Computed values

According to evGW@r²SCAN, GaBP2 (P-4m2) has a theoretical smallest direct gap of 1.729 eV. According to TPSSh, K2CdTe2 (Ibam) has a theoretical smallest direct gap of 2.665 eV. According to HSE06, AlB2P2Sb (P3m1) has a theoretical smallest direct gap of 1.327 eV. According to AM05+U, CdBe3S2Te2 (Pm) has a theoretical smallest direct gap of 1.424 eV. According to HISS+SOC, Ca3Ta2O8 (C2/m) has a theoretical smallest direct gap of 6.765 eV. According to LDA, MgBeZn2S4 (P3m1) has a theoretical smallest direct gap of 2.522 eV. According to r²SCAN50, MgInAlO4 (R3m) (+2% strain along [0001], no Poisson relaxation) has a theoretical smallest direct gap of 7.730 eV. At the HSE06 level, Cd3HgZn2Te6 (P3m1) (at 1.5 GPa) shows a theoretical smallest direct gap of 1.172 eV. At the HSE06+D3(BJ) level, WMo2S2Se4 (Cm) (+2.4% uniaxial strain along [010], other dimensions held) shows a theoretical smallest direct gap of 1.837 eV. At the HSE06 level, Ba2SrNSb (P4/mmm) shows a theoretical smallest direct gap of 0.322 eV and a harmonic average of the effective mass of holes over crystal directions of 0.315 mₑ. At the HSE06 level, SrPbSe2 (P4/mmm) shows a theoretical smallest direct gap of 1.344 eV. At the HSE06 level, YLuNb2O8 (Cm) shows a theoretical smallest direct gap of 5.485 eV. At the DSH level, LiCdBiF6 (P3) shows a theoretical smallest direct gap of 8.681 eV. According to HSE06, Cs2HgIBr3 (Immm) has a theoretical smallest direct gap of 2.504 eV. According to PBEsol, Al2NP (Pmc21) (-3% biaxial strain in the (010) plane, other dimensions held) has a theoretical smallest direct gap of 0.535 eV. At the HSE06+D3(BJ) level, ZnAl2SnO6 (P-3m1) (+2.4% (0001) biaxial strain, out-of-plane dimension fixed) shows a theoretical smallest direct gap of 0.402 eV. According to MN12-L, CsPdO6Cl (P312) has a theoretical smallest direct gap of 2.825 eV. According to r2SCAN, Y3GaO6 (Cmc21) (at 12 GPa) has a theoretical smallest direct gap of 4.806 eV. Measurements on Y3GaO6 (Cmc21) at ambient pressure find a band gap of 5.49 eV (powder, UV-visible absorption). At the RS-DDH level, monoclinic fergusonite lutetium orthoniobate shows a theoretical smallest direct gap of 5.809 eV. According to SG4, CdHg2SnTe4 (I-4) has a theoretical smallest direct gap of 1.008 eV. At the PBEsol level, Cd2Si2PSbAs2 (C2) (-1% strain applied along the [010] axis) shows a theoretical smallest direct gap of 0.573 eV. At the HSE06 level, ordered AlP0.75As0.25 (Amm2) (biaxially strained by -4.5% in the (010) plane) shows a theoretical smallest direct gap of 1.252 eV. At the HSE06 level, Cs4KCuO2Te (P4/mmm) (in the Cs4KCuO2Se lattice) shows a theoretical smallest direct gap of 2.102 eV. At the HSE06 level, Cs2PtF4Cl2 (I4/mmm) (+2% strain along [001], no Poisson relaxation) shows a theoretical smallest direct gap of 3.643 eV.